Computed values

When Cd3HgSe4 (R3m) (on the lattice of Cd3HgS4) is calculated with r2SCAN0, the calculated electronic band gap is 2.03 eV. We ran r2SCAN on V$_{2}$CO (R3m) and found that its calculated electronic band gap is 0.00 eV. We ran HSE06 on 27R-SiC (+0.8% (0001) biaxial strain) and found that its calculated electronic band gap is 2.89 eV. In experiments on unstrained SiC (phase not stated), the band gap is 3.0 eV (298 K). When scheelite YNbO$_{4}$ (under uniaxial strain of -0.75% in the [001] direction) is calculated with DD-RSH-CAM+SOC, the calculated electronic band gap is 6.73 eV. Measurements on unstrained YNbO4 (C2/c) find a band gap of 4.1 eV (powder, absorption edge and luminescence excitation). When Sc2AlN3 (I4/mmm) (+2.25% uniaxial strain along [001]) is calculated with PBE0-1/3, the calculated electronic band gap is 2.75 eV. We ran PBEsol on NiAu$_{4}$Ag (P4/mmm) and found that its calculated electronic band gap is 0.00 eV. When K$_{2}$Na$_{2}$OSe (P4mm) (-1.6% (100) biaxial strain) is calculated with HSE06, the calculated electronic band gap is 2.88 eV. When ordered Si$_{0.5}$Ge$_{0.5}$ (P4$_{3}$22) (uniaxial ε_[001] = +2.4%, ε$_{⊥}$ = 0) is calculated with HSE06, the calculated electronic band gap is 0.99 eV. Measurements on Si0.5Ge0.5 (alloy, amorphous) find an optical gap of 1.43 eV (film, hydrogenated a-Si,Ge:H, about 50 at.% Ge, magnetron sputtered, Tauc plot). When La$_{2}$YTl$_{3}$S$_{3}$TeSe$_{2}$ (P1) is calculated with r2SCAN, the calculated electronic band gap is 1.89 eV. We ran SOGGA11 on YAlCO (R$\bar{3}$m) and found that its calculated electronic band gap is 0.78 eV. We ran LAK on BaMg$_{2}$S$_{3}$ (Immm) and found that its calculated electronic band gap is 2.61 eV. We ran PBEsol on Sr$_{4}$BiMoH$_{4}$ (Cmmm) and found that its calculated electronic band gap is 0.00 eV. When YInSc$_{2}$Al$_{2}$N$_{6}$ (Cm) (sheared by +1.5% between the [001] and [010] axes) is calculated with r2SCAN, the calculated electronic band gap is 1.51 eV. When fergusonite LaNbO$_{4}$ (C2/c) is calculated with HSE06, the calculated electronic band gap is 5.35 eV. Measurements on it find an optical gap of 4.35 eV (from a fit that allows for excitons, at an unstated temperature, by diffuse reflectance, on a powder). We ran r2SCAN on LiNb$_{3}$O$_{8}$ (Cm) (at 2 GPa) and found that its calculated electronic band gap is 2.81 eV. Measurements on LiNb3O8 (P21/c) at ambient pressure find a band gap of 3.76 eV (powder, diffuse reflectance). When ordered In$_{0.5}$Al$_{0.5}$As$_{0.75}$Sb$_{0.25}$ (Cm) is calculated with AM05, the calculated electronic band gap is 0.30 eV. We ran DD-RSH-CAM on Mg$_{3}$Zn$_{3}$HfO$_{8}$ (C2/m) and found that its calculated electronic band gap is 5.55 eV. We ran r2SCAN on Ca$_{2}$La$_{4}$Ge$_{2}$ON (I4/mmm) and found that its calculated electronic band gap is 0.00 eV. When Ta$_{4}$CP (C2/m) is calculated with HSE06, the calculated electronic band gap is 0.00 eV. When Ca$_{2}$Ti$_{2}$SnO$_{8}$ (C2/m) is calculated with HSE06, the calculated electronic band gap is 4.75 eV. We ran r2SCAN+rVV10 on PbSi$_{3}$C$_{3}$Sn (Pm) (-2% (001) biaxial strain) and found that its calculated electronic band gap is 0.00 eV. When BF$_{2}$ (P2$_{1}$/c) (at 2 GPa) is calculated with PBE0, the calculated electronic band gap is 7.57 eV. We ran rSCAN on 3R-MoS$_{2}$ (R3m) (sheared by +2.4% between the [1$\bar{1}$00] and [0001] axes) and found that its calculated electronic band gap is 1.09 eV. We ran HSE03 on ScLiO$_{2}$ (R$\bar{3}$m) and found that its calculated electronic band gap is 5.06 eV. When sinoite (Si$_{2}$N$_{2}$O) (-4.5% (010) biaxial strain) is calculated with B3PW91, the calculated electronic band gap is 7.73 eV. When LiZnP (P4/nmm) is calculated with r2SCAN, the calculated electronic band gap is 1.36 eV. In the lab, LiZnP (F-43m) shows a band gap of 2.12 eV (95 K). When CsZnSbCl$_{6}$ (P312) is calculated with DD-RSH-CAM, the calculated electronic band gap is 5.67 eV. When LuScO$_{2}$BrCl (Pmm2) is calculated with HSE06+D3, the calculated electronic band gap is 5.14 eV. We ran HSE06 on V$_{2}$BC (Amm2) (same cell size and shape as Ti$_{2}$BC) and found that its calculated electronic band gap is 0.00 eV. When CaSnAs2O8 (C2/m) (on the lattice of CaSnP2O8) is calculated with DD-RSH-CAM, the calculated electronic band gap is 6.92 eV. When CaGeP$_{2}$O$_{8}$ (C2/m) is calculated with TPSSh, the calculated electronic band gap is 5.63 eV. We ran LDA on SnSi3 (Fmm2) and found that its calculated electronic band gap is 0.00 eV.